First-principles data

BaSnZr$_2$O$_6$ (space group No. 123) / PBEsol / mass per unit volume: 6.158 g/cm^3 / average nearest-neighbor distance: 2.246 Å / lattice constant a: 4.162 Å / c-axis lattice parameter: 8.318 Å / average nearest-neighbor distance at the 12-coordinate Ba site: 2.952 Å
W$_3$VS$_6$Se$_2$ (space group No. 44) / PBE+D3(BJ) (remark: doubtful) / density of electronic states g(E) within roughly 0.4 eV on either side of the Fermi level: 0.254 states/eV per atom
InSnO$_3$Br (space group No. 47), ε$_{biax}$ = +1.6% in the (001) plane / PBEsol (remark: doubtful) / density of electronic states g(E) within roughly 0.2 eV on either side of the Fermi level: 0.146 states/eV per atom
ZrTiSi4 (space group C2/m), -1% biaxial strain in the (010) plane / LDA / density of electronic states g(E) within roughly 0.4 eV on either side of the Fermi level: 0.315 states/eV per atom
CoAg3 (space group Pmm2), +3% uniaxial strain along [100] / SCAN / density of electronic states g(E) within roughly 0.2 eV on either side of the Fermi level: 0.334 states/eV per atom / spin polarization around the Fermi energy: -26.31 % / largest local magnetic moment (spin contribution): 2.077 μ_B
Pb$_2$CGe (space group No. 8) / PBEsol / lattice constant a: 13.88 Å / length of lattice vector b: 3.622 Å / c-axis lattice parameter: 11.47 Å / mass per unit volume: 8.732 g/cm^3 / average nearest-neighbor distance: 2.421 Å / lattice parameter β (conventional cell): 98.92 °
ScPb$_2$NbO$_6$ (space group No. 38), ε$_{biax}$ = -1.5% in the (001) plane / BLYP / calculated band gap E$_g$: 2.81 eV; vs measured: unstrained ScPb2NbO6 (alloy, Pm-3m): band gap = 3.2 eV (optical absorption edge)
Ge2S3Se, sheet, on the lattice of Sn2S3Se / HSE06 / calculated band gap E$_g$: 1.25 eV
TiO$_2$(B) (space group No. 12), ε_[010] = -1.5%, uniaxial / GFN1-xTB (tight binding) (remark: doubtful) / effective mass of electrons: 2.41 m_0; vs measured: unstrained TiO2 (anatase, I41/amd): electron mass = 1 m_e (smallest effective mass, slightly oxygen-deficient)
GeSi$_2$C$_2$Sn (space group No. 156), ε$_{biax}$ = +0.75% in the (0001) plane / PBEsol / mean atomic volume: 15.7 Å^3/atom
Ta$_3$TiB$_4$ (space group No. 221) / PBE+rVV10L (remark: doubtful: it includes the strain energy of another functional's geometry) / ΔE$_f$: -0.62 eV per atom
WSeTe (space group No. 187) / PBE / calculated band gap E$_g$: 0.60 eV
zincblende GaN / PBE / orientationally averaged effective hole mass (harmonic average): 0.349 m_0; vs measured: GaN (wurtzite, P63mc): hole mass = 0.8 m_e (approximate)
BaLaBiH$_8$ (space group No. 5) / PBEsol / mean atomic volume: 13.7 Å^3/atom
GdFePt (space group No. 74), ε$_{biax}$ = +1.2% in the (001) plane / PET-OMat-S (machine-learned potential) / mean atomic volume: 18.0 Å^3/atom
Zr$_3$N (space group No. 182), same cell size and shape as Zr$_3$C / AM05 / density of electronic states g(E) within roughly 0.2 eV on either side of the Fermi level: 0.630 states/eV per atom
ZrTa$_2$TiSi$_4$ (space group No. 47), under 6 GPa / PBE / density of electronic states g(E) within roughly 0.2 eV on either side of the Fermi level: 0.484 states/eV per atom
beta-tin Si (space group I41/amd) / revPBE+D3(BJ) / mean atomic volume: 14.3 Å^3/atom; vs measured: Si (Fd-3m): volume = 20.02 Å³/atom (diffraction)
BaFe9As2P3 (space group P63/mmc) / PBE / lattice constant a: 6.818 Å / c-axis lattice parameter: 10.40 Å
Y$_2$PCl$_2$F (space group No. 47) / PET-MAD-S 1.6 (machine-learned potential) / softest optical mode frequency at q = 0 (negative if unstable): -205.4 cm^-1
MgHgZn$_2$O$_4$ (space group No. 6) / MACE-MPA-0 (machine-learned potential) / bulk modulus: 102 GPa
Sr$_3$ZrTi$_2$O$_9$ (space group No. 123) / rigid-ion Morse (force field) / softest optical mode frequency at q = 0 (negative if unstable): 87.72 cm^-1
Ni3Cu3Sn2 (space group Pmm2), +2.4% uniaxial strain along [001] / SevenNet-0 (machine-learned potential) / ΔE vs. the undeformed cell: 1.719 meV/atom / stress along the uniaxial loading direction (positive for tension): 1.642 GPa
ScIn$_2$AlN$_4$ (space group No. 111) / MACE-MPA-0+D3(BJ) (machine-learned potential) / C44: 69.88 GPa / Poisson's ratio (Hill): 0.336 / polycrystalline longitudinal elastic wave velocity v$_l$: 6.107 km s⁻¹ / transverse elastic wave velocity in the polycrystal: 3.036 km s⁻¹ / Debye temperature (elastic): 422.6 K
MgCdCu$_2$O$_4$ (space group No. 160) / PBEsol / density of electronic states g(E) within roughly 0.2 eV on either side of the Fermi level: 0.702 states/eV per atom / spin polarization around the Fermi energy: -13.49 % / largest local magnetic moment (spin contribution): 0.225 μ_B
SnSi$_5$C$_6$ (space group No. 156) / GFN1-xTB (tight binding) / C13: 82.61 GPa / C33: 424.7 GPa / C44: 96.79 GPa
CuPt-type InGaAs$_2$, ε$_{biax}$ = -1% in the (0001) plane / PET-OMAD-S (machine-learned potential) / ΔE vs. the undeformed cell: 2.009 meV/atom / mean in-plane stress (negative in compression): -1.248 GPa
Si$_2$GeSn (space group No. 156), uniaxial strain ∥ [11$\bar{2}$0]: +2.25%, transverse dimensions constant / PET-OMAD-S (machine-learned potential) / ΔE vs. the undeformed cell: 4.102 meV/atom / stress along the uniaxial loading direction (positive for tension): 2.415 GPa
Ta$_2$V$_2$C$_3$Si (space group No. 160) / LDA / mean atomic volume: 11.1 Å^3/atom
ScInO3 (space group R3c), +0.5% biaxial strain in the (10-10) plane / MACE-MPA-0 (machine-learned potential) / mean atomic volume: 12.7 Å^3/atom
AuBi (space group No. 123) / PBEsol / density of electronic states g(E) within roughly 0.4 eV on either side of the Fermi level: 0.398 states/eV per atom
CuAu-ordered GaAlN$_2$, ε$_{biax}$ = +3% in the (110) plane / LDA / calculated lowest direct band-gap energy E$_{dir}$: 2.505 eV